Calculated properties

## Hf3S3Te2Se in P31m, no. 157
PBE+D3(BJ) results
volume: 24.6 Å³/atom

## GaInAsSb(11-20) slab in R3m, no. 160, 4.3 Å film
PBE results
remark: doubtful: it includes the strain energy of another functional's geometry
surface energy: 0.22 J/m2

## MoHfN2(11-20) slab in P-6m2, no. 187, 7.3 Å film
PBEsol results
density of states within about 0.2 eV of the Fermi level: 0.551 states/eV per atom

## Al2CS(11-20) slab in R3m, no. 160, 5.2 Å film
PBEsol results
ionization energy: 4.46 eV

## Sn2PbBaO6 in Fm-3m, no. 225
LAK results
volume: 14.1 Å³/atom

## Sc3InN4 in C2/m, (010) surface, 6.5 Å film
PBE results
surface energy: 2.12 J/m2

## tetragonal ZrO2(100) slab, 10.9 Å film
HSE03 results
remark: doubtful: the cells may differ in a second way, such as a distortion that only some of them made, so their differences needn't come from the stated change
electron affinity: 1.95 eV
experiment: ZrO2 (phase not stated): electron affinity 2.4 eV

## BN in P-6m2, no. 187, F_i[0] defect, 36-atom cell
LDA results
remark: doubtful: the moment doesn't fit the electron count, so bands are partly filled on this k-mesh
net spin moment of the cell: 0.727 μB
largest spin moment on one atom: 0.069 μB

## AlSb in F-43m, (110) surface, 4.4 Å film
RPBE results
electron affinity: 3.74 eV
experiment: electron affinity 3.65 eV (single crystal, (110) face, photoelectric threshold minus gap)

## SnGeSi4 in Cm, (010) surface, 6.0 Å film, hydrogen-capped
PBEsol results
ionization energy: 4.77 eV

## Al2SbBi in P-4m2, no. 115, Vac_Al[0] defect, 32-atom cell, from the pure elements
PBE+D3(BJ) results
remark: doubtful: it includes the strain energy of another functional's geometry
defect formation energy: 0.89 eV

## aurostibite (AuSb2)
PBEsol results
volume: 24.8 Å³/atom
experiment: volume 24.60 Å³/atom (diffraction)

## In3AsSb2 in Cm, no. 8, Vac_Sb[0] defect, under +2.25% of biaxial strain in the (001) plane, 30-atom cell
PBEsol results
mean outward shift of the defect site's first shell of neighbours: -0.269 Å
largest shift of a host atom: 0.714 Å

## ordered PbS0.5Se0.5(100) slab in P4/nmm, no. 129, 6.4 Å film
r²SCAN results
ionization energy: 4.54 eV

## Ni2Fe3 in Immm, no. 71
PBE results
density of states within about 0.2 eV of the Fermi level: 0.844 states/eV per atom
spin polarisation near the Fermi level: -57.54 %
largest spin moment on one atom: 2.690 μB
experiment: Fe0.6Ni0.4 (alloy, Fm-3m): ordered moment 2.44 μB (polycrystal, for Fe, 298 K, disordered, neutron scattering)

## hexagonal ZnS(10-10) slab, 6.7 Å film
Stillinger-Weber (force field) results
surface energy: 1.03 J/m2

## YCoGa5 in P4/mmm, neutral Co vacancy, 28-atom cell
PBE results
mean outward shift of the defect site's first shell of neighbours: -0.049 Å
largest shift of a host atom: 0.052 Å

## WNb in Cmme, no. 67
PBE results
density of states within about 0.2 eV of the Fermi level: 0.621 states/eV per atom

## ordered Ge1.5Si1.5N4 in Imm2, no. 44, Vac_Ge[0] defect (4-fold site), 28-atom cell, from the pure elements
LDA results
remark: doubtful: the cell, or its vacuum, may be too small for this result
defect formation energy: 8.41 eV

## SiC(010) slab in Cm, no. 8, 5.6 Å film
MACE-MPA-0 (machine-learned potential) results
surface energy: 0.80 J/m2
experiment: SiC (hexagonal, P63mc): mean surface energy 3 J/m²

## Ni2Pd3PtSi3 in Amm2, no. 38
PBE results
density of states within about 0.2 eV of the Fermi level: 0.212 states/eV per atom

## GaInSeTe in R3m, no. 160
HSE06@PBE results
remark: doubtful: the step to a band edge, which was taken from another method's bands, may not hold here
calculated smallest direct gap: 0.326 eV

## In3GaAl2N6 in P3m1, neutral N vacancy (next to 1 Ga and 3 In), 36-atom cell, from the pure elements
PET-OMat-S (machine-learned potential) results
defect formation energy: 0.95 eV

## AuAgO in Cmme, no. 67, Au_Ag[0] defect, 24-atom cell, from the pure elements
PBE+D3(BJ) results
remark: doubtful: it includes the strain energy of another functional's geometry
defect formation energy: 0.43 eV

## GaLiSe2(11-20) slab in R3m, no. 160, 6.1 Å film
optB88-vdW results
calculated smallest direct gap: 1.445 eV
experiment: GaLiSe2 (Pna21): band gap 3.66 eV (at 80 K, from the optical absorption edge, on a single crystal)

## ordered Ge0.5Si0.5O2(001) slab in P2/c, no. 13, 7.0 Å film
HSE06@PBE results
calculated smallest direct gap: 4.800 eV

## C54-TiSi2, under -3% of biaxial strain in the (010) plane
PBE results
lattice constant a: 4.663 Å
lattice constant b: 8.302 Å
lattice constant c: 8.315 Å
experiment: TiSi2 (Fddd): a = 4.8, b = 8.27, c = 8.55 Å (quoted from Rosenkranz and Frommeyer, on the paper's own axes)

## IrTiO4 in Cmmm, no. 65, Vac_O[0] defect (next to 2 Ir and 1 Ti), 24-atom cell
r²SCAN results
density of states within about 0.4 eV of the Fermi level: 0.426 states/eV per atom

## Ti2N2O in Cmc21, no. 36
PBEsol results
elastic Debye temperature: 415.4 K

## WNbSe4 in P-6m2, no. 187
LAK results
density of states within about 0.4 eV of the Fermi level: 0.373 states/eV per atom

## MgCdZn2O4 in Cm
MACE-MPA-0 (machine-learned potential) results
lowest optical phonon at the zone centre (negative if imaginary): 66.11 cm⁻¹

## Ga3Te2Se in Cm, no. 8, 2D sheet, 1 layer
r2SCAN+D3(BJ) results
remark: doubtful
electron affinity: 3.65 eV